Computed values

We ran HSE on Na2Se2O7 [P-1] and found that its calculated minimum direct band gap is 5.26 eV and its calculated energy gap including spin-orbit interaction is 5.17 eV.
When cobalt iron fluoride (Co2FeF6) [P4_2/mnm, No. 136] is calculated with HSE, the calculated minimum direct band gap is 3.54 eV.
When C19H18ClNO [P-1, No. 2] is calculated with HSE, the calculated minimum direct band gap is 3.69 eV and the calculated energy gap including spin-orbit interaction is 3.69 eV.
When cesium lithium indium fluoride (Cs2LiInF6) [Fm-3m, No. 225] is calculated with HSE, the calculated minimum direct band gap is 7.73 eV and the calculated energy gap including spin-orbit interaction is 7.64 eV.
We ran HSE on cesium lithium niobium chloride (CsLiNbCl6) [P-31c, No. 163] and found that its calculated minimum direct band gap is 1.69 eV.
We ran HSE on intermetallic LiLaNiSn [F-43m, No. 216] and found that its calculated minimum direct band gap is 0.98 eV, its calculated energy gap including spin-orbit interaction is 0.55 eV and its calculated minimum direct band gap with spin-orbit coupling is 0.95 eV.
We ran HSE on Ag5BF8 [I-4, No. 82] and found that its calculated minimum direct band gap is 2.59 eV and its calculated energy gap including spin-orbit interaction is 2.44 eV.
When VO12S3 [P-1, No. 2] is calculated with r2SCAN+rVV10, the calculated minimum direct band gap is 0.24 eV.
We ran HSE on sodium bismuth cobalt chloride (NaBiCoCl6) [P-31c, No. 163] and found that its calculated minimum direct band gap is 4.10 eV and its calculated energy gap including spin-orbit interaction is 3.93 eV.
When barium platinum uranium sulfide (Ba2PtUS6) [I4/m, No. 87] is calculated with HSE, the calculated minimum direct band gap is 1.91 eV, the calculated energy gap including spin-orbit interaction is 1.56 eV and the calculated minimum direct band gap with spin-orbit coupling is 1.70 eV.
When calcium bismuth vanadium oxide (CaBiVO5) [P2_1/c, No. 14] is calculated with r²SCAN, the calculated minimum direct band gap is 3.57 eV and the calculated energy gap including spin-orbit interaction is 3.44 eV.
When C13H12ClNO3S [P-1] is calculated with HSE, the calculated minimum direct band gap is 4.19 eV and the calculated energy gap including spin-orbit interaction is 4.15 eV.
We ran HSE on cesium potassium osmium oxide (Cs2K3OsO6) [C2/m, No. 12] and found that its calculated minimum direct band gap is 1.46 eV.
We ran HSE on TlRa2Cu2CmO7 [Pmm2, No. 25] and found that its calculated minimum direct band gap is 2.22 eV.
When arsenopyrite-type RuSbS is calculated with HSE, the calculated minimum direct band gap is 1.72 eV, the calculated energy gap including spin-orbit interaction is 1.49 eV and the calculated minimum direct band gap with spin-orbit coupling is 1.62 eV.
When barium nickel fluoride (BaNiF6) [R-3m, No. 166] is calculated with HSE, the calculated minimum direct band gap is 4.07 eV and the calculated energy gap including spin-orbit interaction is 4.06 eV.
When radium strontium palladium fluoride (RaSrPdF6) [Aea2, No. 41] is calculated with HSE, the calculated minimum direct band gap is 4.06 eV, the calculated energy gap including spin-orbit interaction is 3.99 eV and the calculated minimum direct band gap with spin-orbit coupling is 4.01 eV.
We ran HSE on calcium aluminum nitride (Ca3Al2N4) [C2/c, No. 15] and found that its calculated minimum direct band gap is 3.75 eV and its calculated energy gap including spin-orbit interaction is 3.75 eV.
We ran HSE on K2CaI2Cl2 [I4/mmm] and found that its calculated minimum direct band gap is 5.10 eV, its calculated energy gap including spin-orbit interaction is 4.77 eV and its calculated minimum direct band gap with spin-orbit coupling is 4.77 eV.
When lead cadmium sulfide (PbCdS2) [R-3m, No. 166] is calculated with HSE, the calculated minimum direct band gap is 1.76 eV, the calculated energy gap including spin-orbit interaction is 1.38 eV and the calculated minimum direct band gap with spin-orbit coupling is 1.52 eV.
We ran GW (G0W0 from r2SCAN) on MgCdTe2 [P-4m2] and found that its calculated minimum direct band gap is 2.85 eV, its renormalisation factor Z at the valence-band maximum is 0.78, its Z(CBM) is 0.80, its calculated energy gap including spin-orbit interaction is 2.59 eV and its calculated minimum direct band gap with spin-orbit coupling is 2.59 eV.
In experiments on GaP (F-43m), the band gap is 2.26 eV (300 K). In experiments on GaP (phase not stated), the smallest direct gap is 2.88 eV (77 K). We ran HSE on GaP [P42/mnm] and found that its calculated minimum direct band gap is 2.09 eV and its calculated energy gap including spin-orbit interaction is 1.83 eV.
When Eu2SiS4 [P2_1/m, No. 11] is calculated with HSE, the calculated minimum direct band gap is 2.04 eV.
When C10H13Br2N [Fdd2, No. 43] is calculated with r2SCAN+rVV10, the calculated minimum direct band gap is 3.31 eV.
We ran HSE on zinc iridium selenide (ZnIr2Se4) [Fd-3m, No. 227] and found that its calculated minimum direct band gap is 1.69 eV, its calculated energy gap including spin-orbit interaction is 1.60 eV and its calculated minimum direct band gap with spin-orbit coupling is 1.64 eV.
When niobium vanadium oxide (NbVO4) [P2_1/c, No. 14] is calculated with HSE, the calculated minimum direct band gap is 2.11 eV.
We ran HSE on RbYCdCl6 [P-31c] and found that its calculated minimum direct band gap is 5.72 eV and its calculated energy gap including spin-orbit interaction is 5.70 eV.
We ran HSE on copper nickel oxide (Cu2NiO4) [I4_1/a, No. 88] and found that its calculated minimum direct band gap is 2.03 eV.
When PbCrOsO6 [P312] is calculated with HSE, the calculated minimum direct band gap is 0.74 eV.
When mercury zinc selenide (HgZnSe2) [Pmn2_1, No. 31] is calculated with HSE, the calculated minimum direct band gap is 0.87 eV, the calculated energy gap including spin-orbit interaction is 0.78 eV and the calculated minimum direct band gap with spin-orbit coupling is 0.78 eV.
We ran HSE on Ca6CrN5 [P63/mcm] and found that its calculated minimum direct band gap is 2.02 eV.
We ran HSE on lanthanum vanadium sulfide (LaVS3) [Pnma, No. 62] and found that its calculated minimum direct band gap is 1.02 eV.